First-principles data

[LDA] LiNbO3 in Amm2: computed smallest direct gap = 3.090 eV; vs measured: LiNbO3 (R3c): smallest direct gap 3.8 eV (single crystal, optical absorption)
[PBEsol+D3(BJ)] AlB4N3As2 in Cm, on the lattice of AlB4N3P2: computed band gap = 0.5 eV
[LDA] zincblende InN: elastic Debye temperature = 378.3 K; vs measured: InN (P63mc): Debye temperature 660 K (298 K)
[HSE06@PBE] rhombohedral HgBaF4 in R-3m: computed band gap = 4.3 eV
[LDA] cubic PbTiO3 in Pm-3m: volume = 12 Å³ per atom; vs measured: PbTiO3 (P4mm): volume 12.63 Å³/atom (diffraction)
[PBE+D3] trigonal NaPSeTe in P3m1, P = 3 GPa (remark: doubtful: the gap is so narrow that the bands may be crossed or inverted): computed band gap = 0.1 eV
[PBEsol] orthorhombic VFeBa2O6 in Pmm2, (100) biaxial strain, ε = -1.5%: volume = 12 Å³ per atom
[PBE+U] orthorhombic Zn4Co2K2O7 in Pnnm: volume = 14 Å³ per atom
[WC] In2GaAlO6 in R3: electron effective mass = 0.20 electron masses
[PBEsol+D3] cubic InTlMg2 in F-43m: density of states within about 0.2 eV of the Fermi level = 0.405 states/eV per atom
[LDA] tetragonal InAgTi2 in P4mm: lowest optical phonon at the zone centre (negative if imaginary) = 122.3 cm⁻¹
[LDA] Pb3ZrTi2O9 in Pmm2: volume = 13 Å³ per atom
[LDA+SOC] ordered GeSe0.5Te0.5, freestanding sheet, ΔL/L0 = +2% along the in-plane direction orthogonal to a shortest lattice vector, other dimensions clamped (remark: doubtful): electron effective mass = 0.63 electron masses
[EAM (force field)] rhombohedral AuPt in R-3m: elastic constant C44 = 43.33 GPa
[PBE+D3(BJ)] CdCl2-type NiCl2 in R-3m, P = 3 GPa (remark: without LO-TO splitting): highest zone-center phonon = 284 cm⁻¹
[MACE-MPA-0 (machine-learned potential)] monoclinic Ni3PtSiGe3 in Pm (remark: without LO-TO splitting): highest zone-center phonon = 372 cm⁻¹
[PET-OMat-S (machine-learned potential)] tetragonal CoFeLi2P2 in P-4m2: lowest optical phonon at the zone centre (negative if imaginary) = 232.7 cm⁻¹
[GLLB-SC] rhombohedral Rb2SBr3I3 in R3m, shear strain of +4.5% between the [0001] and [1-100] directions (remark: doubtful): electron effective mass = 0.29 electron masses
[PET-OMat-S (machine-learned potential)] trigonal Al6P2As3Sb in P3m1: formation energy = -0.2 eV per atom
[PBEsol] GaS, freestanding sheet: mean in-plane Young's modulus of the sheet = 77.45 N/m
[PBEsol] B1 InAs: elastic constant C44 = 17.86 GPa, Poisson's ratio (Hill average) = 0.317, longitudinal speed of sound in a polycrystal = 4.036 km/s, transverse speed of sound in a polycrystal = 2.089 km/s, elastic Debye temperature = 246.7 K; vs measured: InAs (F-43m): Poisson's ratio 0.28 (polycrystal), longitudinal speed of sound 4.28 km/s, transverse speed of sound 2.35 km/s, Debye temperature 249 K (bulk value)
[PBEsol] monoclinic ordered Hf0.5Ti0.5O2 in Pc: density = 7.533 g/cm³, mean distance to the nearest neighbour = 1.910 Å, lattice constant a = 4.927 Å, lattice constant b = 4.942 Å, lattice constant c = 5.294 Å, β of the conventional cell = 96.83 °; vs measured: Hf0.5Ti0.5O2 (Pbcn): density 7.21 g/cm³
[PBEsol] tetragonal PdK2Br4 in P4/mmm: electron effective mass = 0.74 electron masses
[PBEsol] monoclinic InSc2YN4 in P2/m, (001) biaxial strain, ε = +1.2%: hole mass (harmonic mean over directions) = 0.368 m_e, energy relative to the unstrained cell = 4.378 meV/atom, mean in-plane stress, positive in tension = 4.860 GPa
[PBEsol] NbReS4, sheet, +2.4% biaxial strain in its plane: electron affinity = 4.9 eV
[PBE] trigonal ordered Hg0.25Zn0.75O in P3m1: formation energy = -1.1 eV per atom
[LDA] face-centered cubic Rh: density = 12.89 g/cm³, mean distance to the nearest neighbour = 2.657 Å, lattice constant a = 3.757 Å, mean distance from the Rh site to its 12 nearest neighbours = 2.657 Å; vs measured: density 12.4 g/cm³ (fcc, 298 K), a = 3.8 Å (fcc, 298 K)
[PBE] orthorhombic Ta2TiSi6 in C222: density of states within about 0.2 eV of the Fermi level = 0.243 states/eV per atom
[LDA] tetragonal AuMn3La2Si4 in P-4m2: volume = 17 Å³ per atom
[RPBE+D3] BiSbSeTe2, sheet, +1.6% uniaxial strain in its plane, at right angles to a shortest lattice vector: electron effective mass = 0.10 electron masses
[LDA] CrGeTe3, freestanding sheet, biaxial strain ε∥ = -2.4%: work function = 4.8 eV
[PET-OMat-S (machine-learned potential)] monoclinic Ga4N2PAs in Pm, (010) biaxial strain, ε = +1.6%: volume = 17 Å³ per atom